SnHg₂Se₄ (No. 82) by r2SCAN+rVV10 -> mean atomic volume 28.1 Å^3/atom [experiment: volume = 27.55 Å³/atom (diffraction)]
Zr₂Se₃ (No. 12) by r2SCAN+rVV10 -> average potential for lithium uptake down to 0.05 V 0.80 V, lithium storage capacity with a lower cutoff voltage of 0.05 V 383 mAh/g, ΔV/V0 after Li uptake to a lower cutoff of 0.05 V 80 %
CoPt3 (Pm-3m), (111) surface by r2SCAN -> E_vac − EF 5.30 eV
CoVB₃ (No. 63) by r2SCAN -> mean atomic volume 7.7 Å^3/atom [experiment: volume = 7.95 Å³/atom (diffraction)]
PdSm₂O₄ (No. 64) by r2SCAN (remark: 4f moments left out) -> net magnetic moment μ 0.00 μ_B/atom
PdMn₂VP₂ (No. 26) by r2SCAN -> compression modulus 105 GPa
antifluorite Mg₂Si by AFQMC on cohesion (with the RPA's size correction) -> cohesive energy from auxiliary-field quantum Monte Carlo 2.829 eV atom⁻¹, fraction of the cohesive energy due to electron correlation 42 %
inverse Heusler NiFe₂Si by r2SCAN -> modulus of rigidity 94 GPa, Young's modulus of elasticity 246 GPa
ordered CuBSe₁.₅S₀.₅ (No. 5) by HSE06 -> calculated Eg^dir 2.36 eV
Fe₄MnTi (No. 164) by r2SCAN -> net magnetic moment μ 1.94 μ_B/atom
Hf2ZrN4 (Pnma), (001) surface by r2SCAN+rVV10 -> ionization potential (IP) 5.37 eV
Cd₃Se₂S (No. 36) by HSE06 -> calculated Eg^dir 1.78 eV, bandgap calculated with spin–orbit coupling (SOC) 1.68 eV
NbYGe (No. 129) by revTPSS (remark: the magnetic order is undecided) -> maximum local magnetic moment 0.18 μB, μ_0M_s 0.10 T, magnitude of the spin polarization at the Fermi level 11 %, energy gain of the FM state over the most stable alternative spin configuration 4 meV per magnetic atom
CaSn(BO3)2 (R-3) by r2SCAN -> net magnetic moment μ 0.00 μ_B/atom
Bi₃O₂S₃ (No. 139) by r2SCAN+rVV10 -> E_form -0.84 eV atom⁻¹
Hf2ZrO (Cc) by r2SCAN -> compression modulus 152 GPa